Calculated properties

Within GGA-PBEsol, CsAuMnTe₂ (Cmme, #67) (remark: not the ground state) is found to have a minimum optical phonon frequency ω_min at the Γ point (imaginary modes negative) of -26.41 cm⁻¹. Within r²SCAN, InGa₂Zn (P4/mmm, #123) is found to have a density ρ of 6.736 g/cm³, a mean nearest-neighbour (NN) spacing of 2.951 Å, an a-axis lattice constant of 4.934 Å, a c of 3.236 Å and a mean distance between the zinc site and the 14 closest atoms of 3.145 Å. K₃Rh₃TeSe₅ (Cm, #8) was studied in RS-DDH, where its calculated E_g equals 1.45 eV. Within HISS, V2Al (Cmcm) (at 9 GPa) is found to have an electronic DOS in a window of about ±0.2 eV centered on the Fermi energy of 0.495 states/eV per atom. Within TASK, Hg₄CdS₅ (I4̄m2, #119) is found to have a direction-averaged hole mass m_h (harmonic mean) of 0.201 m_0. Ga₂PSb (R3m, #160) was studied in revPBE0+SOC, where its calculated E_g equals 0.68 eV. Within GGA-PBEsol, Eu2Ag2Al (Immm) is found to have an average volume per atom of 24.1 A^3/atom. HfAuAl (P6₃/mmc, #194) was studied in SevenNet-l3i5 (machine-learned potential), where its stiffness matrix element C44 equals 46.30 GPa, its VRH Poisson's ratio equals 0.374, its polycrystalline longitudinal elastic wave velocity v_l equals 4.059 km s⁻¹, its speed of sound (shear waves, polycrystal) equals 1.820 km s⁻¹ and its θ_D from elastic constants equals 232.5 K. Within optB88-vdW, CoNi₃Fe₂ (P2/m, #10) is found to have an electronic DOS in a window of about ±0.2 eV centered on the Fermi energy of 0.780 states/eV per atom, a spin polarization near E_F of -53.12 % and a highest spin magnetic moment among all atomic sites of 2.534 μB. Within PET-OMAD-S (machine-learned potential), Y2NBi (P4/nmm) (+2% biaxial strain in the (110) plane, other dimensions held) (remark: without LO-TO splitting) is found to have a top zone-centre optical mode of 491 cm⁻¹. Within r²SCAN, SnGe (P3m1, #156) (+0.75% equibiaxial strain in (112̄0)) is found to have an E_strain of 1.254 meV per atom and an average in-plane stress (tensile positive) of 0.918 GPa. Sn₂AsS (R3̄m, #166) was studied in GGA-PBEsol, where its compression modulus equals 67 GPa. Within GGA-PBEsol, InAl₂GaO₆ (Cm, #8) is found to have a formation energy per atom of -2.37 eV/atom. Within r²SCAN, CaCu2InS4 (I-42m) is found to have a density ρ of 4.277 g/cm³, a mean nearest-neighbour (NN) spacing of 2.447 Å, an a-axis lattice constant of 6.490 Å, a c of 7.563 Å and a mean distance between the copper site and the 4 closest atoms of 2.353 Å. CaLi₄P₂ (R3̄m, #166) was studied in GGA-PBEsol, where its minimum optical phonon frequency ω_min at the Γ point (imaginary modes negative) equals 144.7 cm⁻¹. BeHgS₂ (R3m, #160) was studied in r²SCAN, where its speed of sound (shear waves, polycrystal) equals 2.248 km s⁻¹ and its θ_D from elastic constants equals 277.4 K. Within r2SCAN+D3(BJ), HfSn₂S₆ (R3̄, #148) (external pressure of 2 GPa) is found to have an a-axis lattice constant of 6.294 Å, a c of 17.15 Å, a density ρ of 5.149 g/cm³ and a mean nearest-neighbour (NN) spacing of 2.553 Å. BaPdSnSi₂ (I4mm, #107) was studied in GGA-PBEsol, where its minimum optical phonon frequency ω_min at the Γ point (imaginary modes negative) equals 85.14 cm⁻¹. Within PBEsol+DMFT, MnNi₂Al₃ (P4/mmm, #123) is found to have a calculated E_g of 0.00 eV. Within r²SCAN, AgCd2InS4 (I-42m) (remark: without LO-TO splitting) is found to have a top zone-centre optical mode of 313 cm⁻¹. Within WC, InAlO₃ (P6₃/mmc, #194) is found to have a calculated E_g of 2.12 eV. ThSe₂Cl₂ (C2/m, #12) (-1.5% equibiaxial strain in (001)) was studied in MACE-MPA-0+D3(BJ) (machine-learned potential) (remark: without LO-TO splitting), where its top zone-centre optical mode equals 257 cm⁻¹. Within r²SCAN, Na2La4Ta2S11O (P1) (at 6 GPa) is found to have a minimum optical phonon frequency ω_min at the Γ point (imaginary modes negative) of 47.49 cm⁻¹, an orientationally averaged electronic relative permittivity ε_r,∞ of 7.528 and a polarization-averaged long-wavelength refractive index of 2.744. Within GGA-PBEsol, Al₃GaC₂O₂ (Fmm2, #42) (-1.6% uniaxial strain parallel to [010]) (remark: doubtful) is found to have an orientationally averaged electronic relative permittivity ε_r,∞ of 5.778 and a polarization-averaged long-wavelength refractive index of 2.404. Mg2SnZnO4 (Pmm2) was studied in r2SCAN+rVV10, where its CBM effective mass equals 0.37 m_0. Zr₃CuAl₃Sn₂ (P6̄2m, #189) was studied in r2SCAN+SOC (remark: doubtful: the average over energy may be far from the value at the Fermi level itself, and can even change the other way), where its electronic DOS in a window of about ±0.2 eV centered on the Fermi energy equals 0.212 states/eV per atom. Within r2SCAN+D4, CuPS₃ (P4₂/mnm, #136) (+1.2% uniaxial strain parallel to [001]) is found to have an average volume per atom of 20.4 A^3/atom. In (R-3m) was studied in r²SCAN, where its c-axis resistivity scaling figure of merit (ρ_0λ) equals 7.064 10⁻¹⁶ Ω m² and its total energy with respect to the I4/mmm structure equals 15.08 meV per atom. H₄MgCdO₄ (P1, #1) was studied in GGA-PBEsol (remark: doubtful), where its direction-averaged hole mass m_h (harmonic mean) equals 1.171 m_0. Within rev-vdW-DF2, Ta2Se (P4/nmm) is found to have an average volume per atom of 19.1 A^3/atom. Experiment gives it a volume of 18.67 Å³/atom (diffraction). Within r2SCAN+D3(BJ), CuAu-ordered copper aluminum diselenide (-1.6% uniaxial strain parallel to [110]) is found to have an average volume per atom of 21.1 A^3/atom. Experiment gives unstrained CuAlSe2 (I-42d) a volume of 21.54 Å³/atom (diffraction). CaInSn₄ (C2/m, #12) was studied in GGA-PBEsol, where its a-axis lattice constant equals 8.106 Å, its b-axis lattice constant equals 10.29 Å, its c equals 4.733 Å, its density ρ equals 6.520 g/cm³, its mean nearest-neighbour (NN) spacing equals 3.096 Å and its Ca–neighbour distance averaged over the 14 closest atoms equals 3.496 Å.